First-principles data

[DD-r²SCANH] AlBN2 (Pc), +1.5% uniaxial strain along [001]: calculated band gap = 4.7 eV
[GGA-PBEsol] RbNa2NbO4 (I-42m) (remark: doubtful): hole mass (harmonic mean over directions) = 3.849 m_e
[PET-MAD-S 1.6 (machine-learned potential)] gallium monophosphide (Pa-3): mean lattice thermal conductivity at 300 K = 28.19 W/(m K), mean lattice thermal conductivity at 300 K with a single isotope of each element = 28.85 W/(m K) [measured: GaP (F-43m): thermal conductivity 110 W/(m K) (300 K)]
[GGA-PBEsol] LiZnN (F-43m): calculated band gap = 0.7 eV [measured: band gap 1.91 eV (at an unstated temperature)]
[PET-OMAD-S (machine-learned potential)] NiPtSi4 (P4/mmm): energy of mixing from NiSi2 and PtSi2 in the Fm-3m structure = 18.41 meV/atom
[EAM (force field)] TiAg (Pmma): volume = 18 Å³/atom [measured: TiAg (P4/mmm): volume 17.17 Å³/atom (diffraction)]
[HSE] AgNi2AlO4 (I-42m), +2.4% biaxial strain in the (110) plane, other dimensions held: magnetic moment = 0.5 μB/atom
[r²SCAN] BaSrCaFeS6 (F-43m): calculated band gap = 0.0 eV